CaCuScTe3 (No. 63) by r2SCAN+rVV10 → net moment 0.00 μB per atom
BaHg2Sn2 (No. 139), temperature: 300 by PET-MAD, anharmonic (SCPH), on a structure that the potential relaxed and DFT didn't → lowest static frequency in the superlattice at 300 K by SCPH in a learned potential 19 cm⁻¹, static frequency of the softest mode that doubles the cell at 300 K by SCPH in a learned potential 21 cm⁻¹, anharmonicity σ, with zero-point motion, at 300 K by SCPH in a learned potential 0.33, vibrational free energy at 300 K by SCPH in a learned potential -92.0 meV per atom, temperature from which it is stable by SCPH in a learned potential 0.0 K, anharmonicity σ, without zero-point motion, at 300 K by SCPH in a learned potential 0.33
MnThSe3 (No. 63) by r2SCAN+rVV10 → largest atomic moment 4.29 μB, magnetisation 0.00 T, lead of parallel spins over the best other order -33 meV per magnetic atom
cinnabar-type HgSe (P3121) by r2SCAN+rVV10 → bulk modulus 26 GPa [measured: HgSe (F-43m): bulk modulus 53.8 GPa]
Magnéli phase V5O9 by r2SCAN+U → energy of formation -2.49 eV per atom [measured: formation enthalpy -3393 kJ/mol (powder, 298.15 K, combustion calorimetry)]
LiCoNiSn (No. 216) by r2SCAN meta-GGA → volume 13.3 Å³ per atom
RbOH·2H2O (No. 99) by DFT (PBEsol) → energy of formation -1.24 eV per atom [measured: RbOH(H2O)2 (phase not stated): formation enthalpy -250.8 kcal/mol (298 K)]
NaHSe (No. 11) by HSE06 hybrid DFT → theoretical band gap 3.57 eV
Mn5Fe2S8 (No. 111) by r2SCAN+rVV10 → energy of formation -0.88 eV per atom
Y2BrCl5 (P21/m) by r2SCAN+rVV10 → net moment 0.00 μB per atom
tetragonal Mn2PtGa (I-4m2) by DFT (PBE) → net moment 0.21 μB per atom
Na2ZnCl4 (No. 121) by r2SCAN meta-GGA → theoretical least direct gap 5.32 eV
CeMgAg2 (No. 225) by DFT (PBE) → bulk modulus 54 GPa
Sr2SbF7 (No. 15) by DFT (PBE) → volume 16.9 Å³ per atom
BeF2 (No. 82) by DFT (PBE) → density 1.31 g/cm³, cohesive energy 5.23 eV/atom [measured: BeF2 (amorphous): density 1.986 g/cm³ (298 K); BeF2 (phase not stated): cohesive energy 5.195 eV per atom]
Dy2GeI2 (No. 164) by r2SCAN+rVV10 → bulk modulus 29 GPa
LaRhPtGeSi (P4/nmm) by the RPA on formation and cohesion (on PBEsol's orbitals) → formation energy by the RPA -1.03 eV per atom
Mn2NbMoO6 (R3) by r2SCAN+U → volume 11.8 Å³ per atom
RuOI2 (No. 71) by r2SCAN+rVV10 → density 6.30 g/cm³, energy above competing phases 52 meV/atom, cohesive energy 3.60 eV/atom, states at Fermi level 0.11 per eV per atom
Co2Mn3O8 (No. 12) by r2SCAN+U → net moment 0.23 μB per atom
U2PS (No. 166) by r2SCAN meta-GGA → energy given off in reacting with ice 2.87 eV per molecule
LiFeF4 (No. 2) by r2SCAN meta-GGA → density 3.47 g/cm³, energy above competing phases 34 meV/atom, cohesive energy 4.40 eV/atom
Ag3HgVO4 (No. 1) by r2SCAN meta-GGA → net moment 0.00 μB per atom
Ti3InC2 (No. 194) by r2SCAN meta-GGA → bulk modulus 161 GPa
NaCrF3 (No. 15) by r2SCAN+U (remark: the magnetic order is undecided) → net moment 0.80 μB per atom
V3PN (Cmcm) by r2SCAN meta-GGA → energy of formation -1.05 eV per atom
NaNiIO6 (No. 149) by r2SCAN+U → volume 12.2 Å³ per atom
CoOsO4 (No. 82) by DFT (PBE) → energy of formation -0.83 eV per atom
1T-ZrS2 (P-3m1) by r2SCAN meta-GGA → volume 24.0 Å³ per atom
SrCaZr2O6 (No. 26) by r2SCAN meta-GGA → volume 13.4 Å³ per atom
Sr2YN2Cl (No. 166) by r2SCAN meta-GGA → energy of formation -1.69 eV per atom
LiV2O4 (No. 10) by r2SCAN+U → volume 9.2 Å³ per atom [measured: LiV2O4 (Fd-3m): volume 10.00 Å³/atom (295 K, diffraction)]